Calculated properties

C3BrN [P2_1/m], at a pressure of 2 GPa by PBEsol+D3 → V/N 15 Å³/atom
AgCuZnSiSe4 [I-4], -0.5% (100) biaxial strain by PET-MAD-S 1.6 (machine-learned potential) → V/N 23 Å³/atom
Zr-Pt-Ga compound ZrPtGa [P6_3/mmc] by MS0 → V/N 17 Å³/atom
Ti4Si3Pt [Cmmm] by r²SCAN → V/N 14 Å³/atom
CsBrF2 [Pnnm], at a pressure of 6 GPa by PBEsol+D3 → V/N 20 Å³/atom
barium strontium niobium oxide (BaSrNb2O6) [Fm-3m], at a pressure of 5 GPa by r²SCAN → V/N 13 Å³/atom
V2Ru3 [I4/mmm] by LDA → V/N 13 Å³/atom
MgLa2GeO6 [R-3], uniaxial strain ε = +3% along [11-20] by r2SCAN+D3(BJ) → V/N 12 Å³/atom
YAgSeS [P3m1] by GGA-PBEsol → V/N 24 Å³/atom
Sn2GeS2Se4 [P3m1] by PET-OMAD-S+D3(BJ) (machine-learned potential) (remark: doubtful: it relaxed to a cell whose proportions differ from the given one's by over 8%) → V/N 22 Å³/atom
SnY3C [Pm-3m] by MACE-MPA-0 (machine-learned potential) → V/N 23 Å³/atom
InAl7N5AsP2 [Pm] by HSE → V/N 14 Å³/atom
Ti-Co-Ir compound Ti3Co2Ir3 [P-62m], uniaxial strain ε = -3.6% along [0001] by HSE → V/N 13 Å³/atom
CoZrF6 [R-3], at 3 GPa by r²SCAN → V/N 13 Å³/atom [measured: CoZrF6 (Fm-3m) at ambient pressure: volume = 15.93 Å³/atom (diffraction)]
La-Au-Ga compound LaAuGa6 [P4/mmm], at a pressure of 5 GPa by HSE12s → V/N 19 Å³/atom
Ti-Ag compound Ti3Ag5 [Amm2] by EAM (force field) → V/N 18 Å³/atom
Nb-W-Ru-Ni compound NbWRuNi [P-1] by SevenNet-l3i5 (machine-learned potential) → V/N 15 Å³/atom
Ba-Mg-Rh compound Ba2MgRh [R3m] by optB88-vdW → V/N 38 Å³/atom
Ag2La3In [P4/mmm] by r²SCAN → V/N 29 Å³/atom
PtNiSi [P3m1] by vdW-DF-C09 → V/N 13 Å³/atom
indium aluminum arsenide (In4AlAs5) [R3m] by r2SCAN+rVV10+SOC → V/N 27 Å³/atom
CaSnSSe [Pmm2] by GGA-PBEsol → V/N 25 Å³/atom
Lu4SnC2Bi [P-6m2] by HSEsol → V/N 20 Å³/atom
strontium lutetium tungsten oxide (Sr2LuWO6) [C2/m] by r2SCAN+D3(BJ)-ATM → V/N 14 Å³/atom